First-principles data

## Ba3Sc2Cu2O5S2 (space group I4/mmm), -0.5% biaxial strain in the (110) plane
MACE-MPA-0 (machine-learned potential) results
volume: 17 Å³/atom

## CaGa6Pt (space group No. 123), (001) plane strained biaxially by +1%
PBEsol results
volume: 19 Å³/atom

## Co3Fe5Ni6 (space group No. 8)
PET-OMat-S (machine-learned potential) results
volume: 11 Å³/atom

## AuNi2Sn4 (space group No. 166), (11-20) plane strained biaxially by +3.6%
r2SCAN results
volume: 20 Å³/atom

## O2S3Sb3 (space group No. 139)
SevenNet-0+D3(BJ) (machine-learned potential) results
volume: 19 Å³/atom

## Ca3HfO7Ti (space group No. 107), at 8 gigapascals
PBEsol results
volume: 12 Å³/atom

## AlCoMg2 (space group No. 194)
HISS results
volume: 16 Å³/atom

## SSe3SnZr (space group No. 8), (100) plane strained biaxially by -0.8%
r2SCAN+D3(BJ) results
volume: 25 Å³/atom

## lead selenide (space group No. 221)
HSE06 results
volume: 26 Å³/atom
observed: PbSe (Fm-3m): volume 28.45 Å³/atom (120 K, diffraction)

## Mo3S4Te2 (space group No. 156)
PET-OMat-S+D3(BJ) (machine-learned potential) results
volume: 20 Å³/atom

## AuPt4Ti5 (space group No. 123)
PET-OMat-S (machine-learned potential) results
volume: 16 Å³/atom

## hafnium nitride (space group No. 189), (0001) plane strained biaxially by +1.5%
PBEsol results
volume: 13 Å³/atom
observed: unstrained HfN (Fm-3m): volume 11.53 Å³/atom (diffraction)

## TaNb3Ni8Cu4 (space group Fmm2)
PBEsol results
volume: 12 Å³/atom

## Co8Fe4GaSi3 (space group No. 221)
r2SCAN results
volume: 11 Å³/atom

## face-centered cubic tantalum
r2SCAN results
volume: 19 Å³/atom
observed: Ta (P-421m): volume 18.44 Å³/atom (295 K, diffraction)

## Mg4O7Zn3 (space group No. 166), (0001) plane strained biaxially by -3%
MACE-MPA-0+D3(BJ) (machine-learned potential) results
volume: 9 Å³/atom